* vacancy-ordered double perovskite Rb₂HfCl₆ (space group Fm3̄m, No. 225): r2SCAN calculated minimum direct band gap 4.567 eV
* tetragonal Sr₂SnZrO₆ (space group P4/mmm, No. 123), under 12 GPa: PBEsol volume change -6.207 %
* rhombohedral Ga₇PAs₆ (space group R3m, No. 160), (0001)-plane biaxial strain: -1.2%: PBE length of lattice vector a 3.992 Å, length of lattice vector c 69.61 Å, crystallographic density D_x 5.024 g/cm3, ⟨d_NN⟩ 2.447 Å, minimum distance from Ga to its nearest neighbors 2.388 Å, maximum distance from Ga to its first-shell neighbors 2.489 Å
* S (space group P3221): r²SCAN+D3(BJ) (remark: without LO-TO splitting) ω_max(Γ) 509 cm^-1 [measured: S (orthorhombic S8, Fddd): highest zone-centre phonon = 470 cm⁻¹ (powder, Raman)]
* monoclinic TaSbO₅ (space group Pm, No. 6), -4.5% (001) biaxial strain, out-of-plane dimension fixed: PBEsol static dielectric constant 14.6
* cubic Mn (space group Im3̄m, No. 229): MEAM (force field) (remark: not the ground state) average volume per atom 12.5 A^3/atom [measured: Mn (I-43m): volume = 12.21 Å³/atom (298 K, diffraction)]
* alpha-quartz SiO₂ (space group P3₁21, No. 152): GW (G₀W₀@PBE) calculated minimum direct band gap 9.186 eV [measured: SiO2 (P42/mnm): optical gap = 8.75 eV (single crystal, 290 K, optical absorption threshold)]
* tetragonal SrY₂Si₂ (space group P4mm, No. 99), ε = +2% along [001], all other strain components zero: PBE ⟨d_NN⟩ 2.882 Å, minimum distance from Si to its nearest neighbors 2.792 Å, maximum distance from Si to its first-shell neighbors 3.064 Å